Computed values

| Formula | Space group | Case | Theory | Result | lab value |
|---|---|---|---|---|---|
| HoVO₄ (holmium vanadate) | I4₁/amd | (110) face, slab thickness = 5.0 Å | r²SCAN | calculated energy gap 2.40 eV | bulk HoVO4 (I41/amd): band gap = 3.79 eV (optical absorption) |
| WSSe | Pnma | 2D slab, layer count 2 | r2SCAN+D3(BJ) | calculated minimum vertical band gap 1.778 eV | WSSe (alloy, P63/mmc): optical gap = 1.77 eV (1 layer, micro-photoluminescence peak) |